DFT (LDA) run on PtPdSi2 (No. 31) finished: computed VBM–CBM gap = 0.00 eV
DFT (PBEsol) run on Hf4Ti2SiGeO16 (No. 115), neutral O-site vacancy (V_{O}) (site 2 of 4), 24-atom supercell, referenced to the pure elements finished: ΔE_f = 6.24 eV
RPBE run on delta-TiH2 (Fm-3m) finished: computed VBM–CBM gap = 0.00 eV; vs experiment: band gap 0 eV (metallic, no gap)
DFT (PBE) run on LiFeAs (No. 129) finished: a = 3.781 angstrom, lattice parameter c = 6.121 angstrom; vs experiment: a = 3.77, c = 6.351 Å (tetragonal, powder X-ray diffraction)
AM05 run on Na2CuTiS4 (No. 187) finished: electronic DOS in a window of about ±0.4 eV centered on the Fermi energy = 0.536 states/eV per atom
r²SCAN+rVV10 run on WMoS2Se2 (No. 156), P-for-Se substitution (P_{Se}) (next to 3 W), 1 in every 8 substituted finished: computed largest energy gap near the Fermi level = 0.554 eV, computed highest occupied to lowest unoccupied eigenvalue gap = 0.000 eV; vs experiment: WMoS2Se2 (alloy, P63/mmc): optical gap 1.74 eV (nanostructure, UV-Vis absorbance)
DFT (PBE) run on IrRh5(100) slab (No. 12), film thickness 13.3 Å finished: mean nearest-neighbour distance = 2.679 angstrom, slab thickness d between the centres of the outermost atoms = 10.99 angstrom, min. internuclear distance = 2.666 angstrom
DFT (LDA) run on ilmenite-type LiNbO3 (No. 148) finished: a = 5.148 angstrom, lattice parameter c = 13.86 angstrom, calculated density = 4.630 g/cm³, mean nearest-neighbour distance = 1.924 angstrom, min. internuclear distance = 1.881 angstrom; vs experiment: a = 5.212, c = 14.356 Å (diffraction); LiNbO3 (R3c): density 4644 kg/m³, or 4.644 g/cm³ (single crystal, 277 K)
revPBE run on TiCo2Al2(110) slab (No. 107), film thickness 4.0 Å finished: electronic DOS in a window of about ±0.2 eV centered on the Fermi energy = 0.996 states/eV per atom
HSEsol run on BiTeI (No. 156), freestanding sheet, layer count 2 finished: computed minimum direct energy gap = 1.804 eV; vs experiment: bulk BiTeI (P-3m1): band gap 0.38 eV
DFT (PBE) run on MnCoPtNi(110) slab (No. 25), film thickness 6.4 Å finished: net magnetization = 1.65 μB/atom
revPBE run on CdZnS2(11-20) slab (No. 156), film thickness 7.9 Å (remark: doubtful: it includes the strain energy of another functional's geometry) finished: surface energy per unit area = 0.25 J/m2